C6H11NSe5 (P1), at 4 GPa
functional: HSE06+D3
volume per atom: 11 A^3/atom

SiSe2 (silicon(IV) selenide) (I-42d), at 6 GPa
functional: r2SCAN
electron band mass: 0.37 m_e

Cd7BeS6Se2 (P3m1)
functional: PBEsol
enthalpy of formation: -0.6 eV/atom

Ba2Mg6SnSi2 (Cm)
functional: PBEsol
volume per atom: 26 A^3/atom

Co2FeSi (Fm-3m), -1.5% uniaxial strain along [111]
functional: PBEsol+SOC
density of states N(E) averaged over approximately EF ± 0.2 eV: 1.188 states/eV per atom
maximum atom-resolved spin moment: 2.651 Bohr magnetons
largest absolute orbital contribution to an atom's magnetic moment: 0.066 Bohr magnetons
measured: unstrained Co2FeSi (L2_1 full Heusler, Fm-3m): ordered moment 2.6 μB (for Fe, 300 K, XMCD at L2)

CdBe4S3Te2 (Imm2)
functional: SCAN
harmonic average of the effective mass of holes over crystal directions: 0.449 m_e

CdZr3S (Cmcm)
functional: TM
remark: doubtful: it includes the strain energy of another functional's geometry
enthalpy of formation: -0.8 eV/atom

FePt2Zn (Pmmm), spins parallel
functional: LDA
total magnetic moment per atom: 0.9 Bohr magnetons per atom

MgAl2SnO6 (P-3m1), at 6 GPa
functional: LDA
volume per atom: 10 A^3/atom

MoSi2-type Au2Al
functional: r2SCAN
volume per atom: 17 A^3/atom

InGa4P2As3 (Imm2), -4.5% biaxial strain in the (001) plane
functional: TASK
theoretical minimum direct band gap: 1.795 eV

Mn3Co3Pt2Ni2 (P4mm)
functional: PBEsol
density of states N(E) averaged over approximately EF ± 0.2 eV: 1.079 states/eV per atom
spin polarisation of the electronic states near the Fermi level: -36.79 %
maximum atom-resolved spin moment: 3.492 Bohr magnetons

Pt4Co4Ga (I4/mmm)
functional: HSE06
density of states N(E) averaged over approximately EF ± 0.2 eV: 0.359 states/eV per atom
spin polarisation of the electronic states near the Fermi level: -42.80 %
maximum atom-resolved spin moment: 2.229 Bohr magnetons

Ge2C3 (C2/m)
functional: HSE06
theoretical bandgap energy: 1.3 eV

NbV2Se4Te2 (P3m1), no spin
functional: MS-B86bl
density of states N(E) averaged over approximately EF ± 0.2 eV: 1.248 states/eV per atom

C6H8Cl2N2Ni (P2/c), at 1.5 GPa
functional: r²SCAN+rVV10
remark: without LO-TO splitting
top zone-centre optical mode: 3335 cm⁻¹